First-principles data

| Crystal | Space group | Case | Method | Remark | Result | expt. |
|---|---|---|---|---|---|---|
| Al4TiCo2 | Cm | -2.25% strain applied along the [001] axis | SCAN | - | DOS within ~0.2 eV of E_F 0.564 states/eV per atom | - |
| beta-MnO2 | P42/mnm | -1.5% (100) biaxial strain | MACE-MPA-0 (machine-learned potential) | - | average volume per atom 9.7 A^3/atom | unstrained MnO2 (P42/mnm): volume 9.21 Å³/atom (diffraction) |
| CoO2 | - | ultrathin sheet, uniaxial ΔL/L_0 = +3.2% along the in-plane direction orthogonal to a shortest lattice vector | WC | - | DOS within ~0.2 eV of E_F 0.670 states/eV per atom; electron spin polarization in an energy window around E_F -84.47 %; maximum local spin moment 0.745 μ_B | - |
| SnSTe | P-3m1 | - | DFT (LDA) | - | DOS within ~0.2 eV of E_F 0.416 states/eV per atom | - |
| face-centered cubic Mo | - | - | PBEsol+SOC | - | average volume per atom 15.6 A^3/atom | Mo (Im-3m): volume 15.58 Å³/atom (diffraction) |
| Rh6ScC2S2 | Pm | with the lattice vectors of ScRh6C2Se2 | DFT-PBEsol | - | DOS within ~0.4 eV of E_F 0.603 states/eV per atom | - |
| BaTe3 | P-421m | - | PET-OMat-S (machine-learned potential) | - | polycrystalline shear modulus in the Voigt-Reuss-Hill approximation 15.90 GPa; Young's modulus (Voigt–Reuss–Hill average) 40.55 GPa; C11 39.59 GPa; C12 28.68 GPa; C13 19.68 GPa; C33 55.72 GPa | - |
| CoCu7In4 | P-3m1 | - | PET-OMat-S (machine-learned potential) | - | E_form 0.09 eV/atom | - |
| GaBiO3 | Imma | - | SevenNet-l3i5 (machine-learned potential) | - | E_form -1.46 eV/atom | - |
| ordered Cd0.5Zn0.5S | R3m | -2% (0001) biaxial strain | optB88-vdW | - | E(ε) − E(0) 5.537 meV atom⁻¹; mean biaxial stress (tension positive) -2.079 GPa | - |
| Al3NPAs | P3m1 | - | DFT-PBE | - | compression modulus 89 GPa | - |
| InSc3YN5 | R3m | - | DFT-PBEsol | - | average volume per atom 12.1 A^3/atom | - |
| Mn2NCl | P3m1 | no spin | DFT-PBE | - | average volume per atom 12.2 A^3/atom | - |
| MoSSe | P-6m2 | -1.5% strain applied along the [11-20] axis | DFT (LDA) | doubtful | electron effective mass m* 0.50 m_e | - |
| rhombohedral NbNaO3 | R3c | - | DFT-PBE | - | density 4.413 g/cc; average distance from each atom to its closest neighbor 2.003 angstrom; a 5.544 angstrom; lattice parameter c 13.90 angstrom; mean Na-site bond distance (CN = 6) 2.499 angstrom | a = 5.486, c = 13.73 Å (84 K, diffraction); NbNaO3 (lueshite, Pbcm): density 4.575 g/cm³ (X-ray density) |
| Pd5Pt3Si4 | P3m1 | - | DFT-PBE | - | DOS within ~0.4 eV of E_F 0.270 states/eV per atom | - |
| sinoite (Si2N2O) | - | +3% strain applied along the [010] axis | DFT-PBE | - | lowest zone-center optical phonon frequency (negative if imaginary) 166.1 cm-1; orientationally averaged electronic relative permittivity ε_r,∞ 3.364; mean long-wavelength refractive index 1.834 | unstrained Si2N2O (Cmc21): refractive index 1.74 (at 589 nm, least principal value) |
| fcc Cu | - | - | PBE+D3 | - | DOS within ~0.2 eV of E_F 0.296 states/eV per atom; Fermi velocity averaged over the Fermi surface 10.94 10⁵ m/s | - |
| W3MoSe6Te2 | Pmm2 | - | optB88-vdW | - | computed minimum vertical band gap 0.943 eV | - |
| NiPtGeSi | Pmn21 | - | MACE-MPA-0 (machine-learned potential) | without LO-TO splitting | highest phonon wavenumber at q = 0 (without LO–TO splitting) 403 cm-1 | - |
| ordered Mg0.1Cd0.1Zn0.8O | P3m1 | +1% strain applied along the [1-100] axis | DFT-PBEsol | doubtful: the gap is so narrow that the bands may be inverted | harmonic mean of the directional hole effective masses 0.715 m_e | - |
| ordered Cd0.5Hg0.5S0.5Se0.5 | P3m1 | -0.8% strain applied along the [0001] axis | DFT-PBEsol | without LO-TO splitting | highest phonon wavenumber at q = 0 (without LO–TO splitting) 259 cm-1 | - |
| SnPbO3 | Amm2 | - | DFT-PBE | - | computed minimum vertical band gap 1.757 eV | SnPbO3 (Fd-3m): band gap 2.8 eV (powder, UV-vis diffuse reflectance) |
| ordered Cd0.25Zn0.75O | Imm2 | - | DFT-PBEsol | - | density 6.259 g/cc; average distance from each atom to its closest neighbor 2.014 angstrom; a 3.506 angstrom; unit-cell edge length b 9.117 angstrom; lattice parameter c 6.185 angstrom; mean Cd-site bond distance (CN = 5) 2.223 angstrom | - |
| V2In2O3S3 | C2 | magnetic moments reversed on every other (100) plane | PBE+U | - | maximum local spin moment 1.819 μ_B | - |
| WMoTe4 | P21/m | -2.4% biaxial strain in the (001) plane | rVV10 | - | computed band gap 0.00 eV | - |
| Cs4Ge3S3 | Fmm2 | at a pressure of 1.5 GPa | DFT-PBEsol | - | computed band gap 0.00 eV | - |
| Pd2Co3Si10 | C2/m | - | DFT-PBEsol | - | mean Pd-site bond distance (CN = 8) 2.465 angstrom | - |
| CaLi2GeO4 | I-42m | -1.5% biaxial strain parallel to (001), zero out-of-plane strain | r²SCAN+rVV10 | - | harmonic mean of the directional hole effective masses 2.250 m_e; E(ε) − E(0) 4.804 meV atom⁻¹; mean biaxial stress (tension positive) -4.717 GPa | - |
| Ba2TiRuO6 | C2/m | - | MACE-MPA-0 (machine-learned potential) | - | average volume per atom 13.8 A^3/atom | - |
| InCo2CuO4 | C2/m | - | PET-OMat-S (machine-learned potential) | - | polycrystalline shear modulus in the Voigt-Reuss-Hill approximation 65.01 GPa; Young's modulus (Voigt–Reuss–Hill average) 170.1 GPa; ν_VRH 0.308; longitudinal sound speed in the polycrystalline material 5.874 km/s; polycrystalline shear wave velocity 3.095 km/s; Θ_D (elastic) 463.0 K | - |
| ScPb2SbO6 | Fm-3m | - | DFT (LDA) | - | computed minimum vertical band gap 2.398 eV | - |